Ru₂CuAl₃ (#123) by DFT-PBEsol (remark: without LO-TO splitting) => ω_max(Γ) 377 cm⁻¹
Mg₃Ni₃P₄ (#215) by MACE-MPA-0 (machine-learned potential) (remark: without LO-TO splitting) => ω_max(Γ) 334 cm⁻¹
CIN (Pmmn), at 1.5 GPa by PET-OMat-S+D3(BJ) (machine-learned potential) (remark: doubtful: it relaxed to a cell whose proportions differ from the given one's by over 8%; without LO-TO splitting) => ω_max(Γ) 2224 cm⁻¹; vs observed: CIN (R3m) at ambient pressure: highest zone-centre phonon = 2172 cm⁻¹ (78 K, Raman)
LaPtGaSi (#63) by PET-OMat-S (machine-learned potential) (remark: without LO-TO splitting) => ω_max(Γ) 318 cm⁻¹
Fe₃Co₄Pt₃ (#156) by EAM (force field) (remark: without LO-TO splitting) => ω_max(Γ) 303 cm⁻¹
BaCu₂GeS₄ (#23) by DFT-r2SCAN (remark: without LO-TO splitting) => ω_max(Γ) 379 cm⁻¹
Mn₄VFeTi₂N₂ (#139) by PET-OMat-S (machine-learned potential) (remark: without LO-TO splitting) => ω_max(Γ) 676 cm⁻¹
FePtBi₆ (#12) by PET-OMat-S (machine-learned potential) (remark: without LO-TO splitting) => ω_max(Γ) 208 cm⁻¹
NaMoIn₂F₆ (#225) by DFT-PBEsol (remark: without LO-TO splitting) => ω_max(Γ) 529 cm⁻¹
GaSnBi (#107) by DFT-PBEsol (remark: without LO-TO splitting) => ω_max(Γ) 116 cm⁻¹
HfMoNb (#107) by DFT-PBEsol (remark: without LO-TO splitting) => ω_max(Γ) 240 cm⁻¹
Ca₆Y₂O (#225) by DFT-PBEsol (remark: without LO-TO splitting) => ω_max(Γ) 219 cm⁻¹
C₆Al₂Cl₁₀N₂S₄ (#2) by r²SCAN+D3(BJ) (remark: without LO-TO splitting) => ω_max(Γ) 1536 cm⁻¹
TaRuCoAl (Pmmm) by MACE-MPA-0 (machine-learned potential) (remark: without LO-TO splitting) => ω_max(Γ) 342 cm⁻¹
21H-SiC, biaxial ε∥ = -3%, (0001) plane by DFT-PBEsol (remark: without LO-TO splitting) => ω_max(Γ) 986 cm⁻¹; vs observed: unstrained SiC (3C (zinc blende), F-43m): highest zone-centre phonon = 797.5 cm⁻¹ (292 K, FTIR reflectance)
C₁₂H₂₄N₂Te₂ (#2) by rVV10 (remark: without LO-TO splitting) => ω_max(Γ) 3115 cm⁻¹
Bi₂FeAlO₆ (#123) by MACE-MPA-0 (machine-learned potential) (remark: without LO-TO splitting) => ω_max(Γ) 593 cm⁻¹
LiBaAgHfS₄ (#112) by MACE-MPA-0 (machine-learned potential) (remark: without LO-TO splitting) => ω_max(Γ) 358 cm⁻¹
Nb₄Pd₃ (#191) by PET-MAD-S 1.6 (machine-learned potential) (remark: without LO-TO splitting) => ω_max(Γ) 332 cm⁻¹
Ru2AgNiAl4 (P4mm) by DFT-PBEsol (remark: without LO-TO splitting) => ω_max(Γ) 355 cm⁻¹
Ag₅Zn₄ (#139) by PET-OMat-S (machine-learned potential) (remark: without LO-TO splitting) => ω_max(Γ) 159 cm⁻¹
SiSn (#186) by DFT-r2SCAN (remark: without LO-TO splitting) => ω_max(Γ) 349 cm⁻¹
PbCuSeF (#129) by DFT-PBEsol (remark: without LO-TO splitting) => ω_max(Γ) 243 cm⁻¹
Al3In3P2N3Sb (Pmm2) by PET-OMAD-S (machine-learned potential) (remark: without LO-TO splitting) => ω_max(Γ) 569 cm⁻¹
Y₂N₃ (#164) by DFT-r2SCAN (remark: without LO-TO splitting) => ω_max(Γ) 426 cm⁻¹
Ti₂PSn (#194) by vdW-DF2 (remark: without LO-TO splitting) => ω_max(Γ) 366 cm⁻¹
InAsS₃Se (#1) by DFT-PBEsol (remark: without LO-TO splitting) => ω_max(Γ) 392 cm⁻¹
GeSiO₄ (#109), biaxial ε∥ = -1.5%, (001) plane by DFT-PBEsol (remark: without LO-TO splitting) => ω_max(Γ) 909 cm⁻¹
TaZrSTe₃ (#156) by rev-vdW-DF2 (remark: without LO-TO splitting) => ω_max(Γ) 288 cm⁻¹
Ir₅Au (#123) by PET-OMAD-S (machine-learned potential) (remark: without LO-TO splitting) => ω_max(Γ) 203 cm⁻¹
BaLi₄Sb₂ (#166) by MACE-MPA-0 (machine-learned potential) (remark: without LO-TO splitting) => ω_max(Γ) 347 cm⁻¹
FeIr₂Zn (#123) by MACE-MPA-0 (machine-learned potential) (remark: not the ground state; without LO-TO splitting) => ω_max(Γ) 237 cm⁻¹